Computed values

At the vdW-DF2 level, Mn2SiV (P4/mmm, no. 123) (-1.5% isotropic strain within the (001) plane) shows a V/N of 11.8 Å³/atom.

At the r2SCAN+D3(BJ) level, Te2Ti (P63/mmc, no. 194) shows a V/N of 27.8 Å³/atom. Experiment gives Te2Ti (P-3m1) a volume of 26.76 Å³/atom (diffraction).

At the r2SCAN level, Mo2NiTa (R-3m, no. 166) shows a V/N of 15.2 Å³/atom.

At the PBEsol level, Ag6O7Si2 (P2/c, no. 13) (uniaxial [010] strain of -1.5%) shows a V/N of 13.0 Å³/atom. As measured, unstrained Ag6O7Si2 (P2/c) has a volume of 13.57 Å³/atom (diffraction).